DFT results

Formula & Symmetry & Case & Theory & Remark & Result & observed \\
\hline
ZrNiSiTe & P4/nmm & interstitial He & DFT (r2SCAN) & in a cell of 16 atoms & single-atom helium binding energy in the host -2.29 eV; ΔV$_{rel}$(He_i) 9.4 Å^3 & - \\
GaVTiC & Pnma, orthorhombic & - & DFT (r2SCAN) & - & K$_{0}$ 171 GPa & - \\
Ti3Sn & Fm-3m & - & DFT (r2SCAN) & - & largest local moment 1.30 μ_B; μ$_{0M}$ 0.31 T; absolute DOS spin polarization at E$_{F}$ 35 %; E(lowest non-FM order) − E(FM) 110 meV per magnetic atom & - \\
TcRe$_{4}$C$_{3}$ & P$\bar{6}$m2, hexagonal & - & DFT (r2SCAN) & - & net magnetic moment μ 0.00 Bohr magnetons per atom & - \\
magnesium telluride & P$\bar{3}$m1, trigonal & - & r2SCAN+rVV10 & - & volume per atom 33.1 Å³ per atom & MgTe (P63mc): volume = 32.42 Å³/atom (diffraction) \\
Ru2ZrSi & Fm-3m & - & DFT (r2SCAN) & - & net magnetic moment μ 0.00 Bohr magnetons per atom & - \\
MgNi4Zn5Ge2 & Imma & - & r2SCAN+rVV10 & - & volume per atom 13.1 Å³ per atom & - \\
PtCeRa$_{2}$O$_{6}$ & Fm$\bar{3}$m, cubic & - & r2SCAN+U & - & net magnetic moment μ 0.00 Bohr magnetons per atom & - \\
In$_{3}$Dy$_{4}$TlSe$_{8}$ & R$\bar{3}$m, rhombohedral & H interstitial & the study of a defect (r2SCAN+rVV10, against HSE06's band edges) & - & formation energy of interstitial H⁺ with the Fermi level at the valence band maximum 2.19 eV & - \\
TaScC & Imma, orthorhombic & - & DFT (r2SCAN) & - & modulus of rigidity 73 GPa; Young's modulus 186 GPa & - \\
Be$_{3}$Ni$_{9}$Si$_{4}$ & P4/mmm, tetragonal & - & DFT (r2SCAN) & - & area-weighted mean surface energy from the Wulff construction 1.83 J/m^2; flatness of the equilibrium crystal habit 1.04; particle elongation (Gibbs–Wulff construction) 1; particle sphericity from the Wulff construction 0.91; E$_{form}$ (5 nm NP) -0.339 eV atom⁻¹ & - \\
Al$_{2}$VTi & I4/mmm, tetragonal & - & DFT-PBEsol & - & volume per atom 14.8 Å³ per atom & - \\
MgMnAl2 & P4/nmm & - & DFT (r2SCAN) & - & volume per atom 16.1 Å³ per atom & - \\
Mo$_{2}$Ga$_{3}$La$_{3}$O$_{12}$ & Ia$\bar{3}$d, cubic & neutral Ga vacancy & DFT (r2SCAN) & - & vacancy-induced change in total magnetic moment 1 μ_B & - \\
M′-type neodymium tantalate & - & - & DFT (r2SCAN) & 4f moments left out & net magnetic moment μ 0.00 Bohr magnetons per atom & - \\
W12Po2Se11S11 & P31m & - & r2SCAN+D4 & - & ΔE$_{f}$ -0.66 eV atom⁻¹ & - \\
Be$_{7}$Cu$_{16}$PbGe$_{7}$SiSe$_{32}$ & P$\bar{4}$2m, tetragonal & - & hybrid DFT (HSE06) & - & mass density 5.37 g/cm^3; signed distance to the hull of all other phases (positive above) 41 meV atom⁻¹ & - \\
Ta$_{5}$S$_{2}$ & I4/mmm, tetragonal & - & r2SCAN+rVV10 & - & volume per atom 17.0 Å³ per atom & - \\
Mo$_{17}$Ti$_{3}$FeNiS$_{39}$ & P1, triclinic & - & DFT (r2SCAN) & the magnetic order is undecided & net magnetic moment μ 0.07 Bohr magnetons per atom & - \\
sodium lanthanum titanate & C2/m, monoclinic & - & DD-RSH-CAM with spin-orbit coupling & - & offset of the lowest direct gap above the band gap calculated with DD-RSH-CAM 0.04 eV & - \\
AgLiKSbS$_{4}$ & I$\bar{4}$, tetragonal & - & DFT (r2SCAN) & - & (∂E$_{g}$/∂T)_V at T ≈ 300 K (fixed cell, r²SCAN phonons) -0.938 meV/K & - \\
TaCu$_{3}$Te$_{2}$Se$_{2}$ & Cmm2, orthorhombic & - & HSEsol & - & calculated smallest valence-to-conduction band separation at the same k-point 2.48 eV; mass density 6.73 g/cm^3; signed distance to the hull of all other phases (positive above) 2 meV atom⁻¹ & - \\
Ru$_{3}$Ti & Pm$\bar{3}$m, cubic & - & DFT (r2SCAN) & - & calculated E$_{g}$ 0.00 eV & - \\
SnAu$_{3}$ & P6$_{3}$/mmc, hexagonal & - & r2SCAN+rVV10 & - & calculated E$_{g}$ 0.00 eV & - \\